DFT results

Task: estimate the r2SCAN result for Rh2CuB [Cmcm].
Answer: shear modulus μ 82.2 GPa, E 220 GPa, transverse contraction ratio 0.34, density 10.1 g cm⁻³, hydrostatic bulk modulus 225 GPa and A^U 0.77

Task: estimate the r2SCAN+rVV10 result for Ca2N (dicalcium nitride) [R-3m, no. 166].
Answer: shear modulus μ 16.3 GPa, E 42.6 GPa, transverse contraction ratio 0.31, density 2.20 g cm⁻³, hydrostatic bulk modulus 34.9 GPa and A^U 12
Measurements on it find a bulk modulus of 45 GPa (synchrotron powder XRD in a diamond-anvil cell at room temperature).

Q: What does r2SCAN give for lanthanum magnesium nickel germanide (LaMgNiGe2) [P4/nmm, no. 129]?
A: The shear modulus μ is 55.3 GPa, the E is 137 GPa, the transverse contraction ratio is 0.24, the density is 6.22 g cm⁻³, the hydrostatic bulk modulus is 86.1 GPa and the A^U is 0.15.

Task: estimate the r2SCAN+U result for CoBO3 [P-1, no. 2].
Answer: shear modulus μ 29.2 GPa, E 76.9 GPa, transverse contraction ratio 0.32, density 3.30 g cm⁻³, hydrostatic bulk modulus 50.6 GPa and A^U 6.6

Task: estimate the r2SCAN result for intermetallic CrNi6Pd [P4/mmm, no. 123].
Answer: shear modulus μ 92.6 GPa, E 238 GPa, transverse contraction ratio 0.29, density 9.30 g cm⁻³, hydrostatic bulk modulus 186 GPa and A^U 0.80

Task: estimate the r2SCAN+U+rVV10 result for FeCl3 (ferric chloride) [P312, no. 149].
Answer: shear modulus μ 11.2 GPa, E 28.2 GPa, transverse contraction ratio 0.26, density 2.91 g cm⁻³, hydrostatic bulk modulus 17.6 GPa and A^U 3.4
In experiments on FeCl3 (molysite, R-3), the density is 2.9 g/cm³ (measured specific gravity).

Task: estimate the r2SCAN result for Mg4NF5 [C2/m].
Answer: shear modulus μ 35.5 GPa, E 91.3 GPa, transverse contraction ratio 0.28, density 3.05 g cm⁻³, hydrostatic bulk modulus 64.2 GPa and A^U 5.6

Task: estimate the r2SCAN result for intermetallic Ti2Zn3In3 [Pmmm, no. 47].
Answer: shear modulus μ 60.0 GPa, E 150 GPa, transverse contraction ratio 0.25, density 7.54 g cm⁻³, hydrostatic bulk modulus 98.8 GPa and A^U 0.01

Q: What does r2SCAN+rVV10 give for Zr4PTe4 [C2/m, no. 12]?
A: The shear modulus μ is 43.0 GPa, the E is 105 GPa, the transverse contraction ratio is 0.22, the density is 6.58 g cm⁻³, the hydrostatic bulk modulus is 61.0 GPa and the A^U is 0.56.

Task: estimate the r2SCAN result for scandium magnesium carbide (Sc2MgC) [P63/mmc, no. 194].
Answer: shear modulus μ 35.9 GPa, E 91.4 GPa, transverse contraction ratio 0.27, density 2.70 g cm⁻³, hydrostatic bulk modulus 66.4 GPa and A^U 2.3

Task: estimate the r2SCAN result for Zr2Ti3Al [P-62c].
Answer: shear modulus μ 54.1 GPa, E 139 GPa, transverse contraction ratio 0.28, density 5.13 g cm⁻³, hydrostatic bulk modulus 105 GPa and A^U 0.25

Q: What does r2SCAN give for intermetallic Hf2Ni4ZnGa [P-3m1, no. 164]?
A: The shear modulus μ is 63.5 GPa, the E is 169 GPa, the transverse contraction ratio is 0.33, the density is 10.7 g cm⁻³, the hydrostatic bulk modulus is 170 GPa and the A^U is 0.07.